DFT results

hexagonal Li3P [P63/mmc], +3% biaxial strain in the (0001) plane
functional: CHGNet 0.3.0 (machine-learned potential)
V/N: 15.6 Å³ per atom
experiment: unstrained Li3P (P63/mmc): volume = 14.63 Å³/atom (167 K, diffraction)

CdS [P63/mmc]
functional: PET-OMAD-S (machine-learned potential)
V/N: 20.0 Å³ per atom
experiment: CdS (F-43m): volume = 24.81 Å³/atom (diffraction)

InGaO3 [Cm, monoclinic]
functional: DFT-PBE
a-axis length: 12.53 Å
length of lattice vector b: 3.226 Å
cell parameter along the c axis: 6.446 Å
volumetric mass density: 6.162 g/cm^3
⟨dNN⟩: 1.977 Å
interaxial angle β in the conventional cell: 105.8 degrees

HfBiCl, two-dimensional structure
functional: PW91
work function Φ: 3.98 eV

hcp Cd [P63/mmc, hexagonal], biaxial ε∥ = -4.5%, (10-10) plane
functional: CHGNet 0.3.0 (machine-learned potential)
remark: without LO-TO splitting
maximum zone-center phonon frequency (no LO-TO splitting): 56 cm⁻¹

Ga6P2AsSb3 [Pmm2], on the lattice of In6P2AsSb3
functional: PBE0
remark: doubtful: the k-mesh, or the interpolation on it, may be too coarse
calculated bandgap: 0.66 eV

ordered Pb3SnSe3.5Te0.5 [Pm, monoclinic]
functional: DFT (LDA)
V/N: 27.3 Å³ per atom

CoSe [P63/mmc, hexagonal], ε_[0001] = -1.2%, uniaxial
functional: DFT-r2SCAN
remark: doubtful
average Fermi velocity: 2.924 10⁵ m/s